| Formula | Space group | experiment | Method | Cell volume per atom [Å³/atom] |
|---|---|---|---|---|
| CaFe₃O(PO₄)₃ | P2₁/m, No. 11 | volume 11.91 Å³/atom (293 K, diffraction) | r2SCAN+U | 12.0 |
| SrCrAcO₄ | I4mm, No. 107 | - | r2SCAN+U | 13.9 |
| Fe₂CoAl₂ | I4/mmm, No. 139 | - | DFT (r2SCAN) | 12.1 |
| NaLiTa2O6 | I4/mmm | - | DFT (r2SCAN) | 11.3 |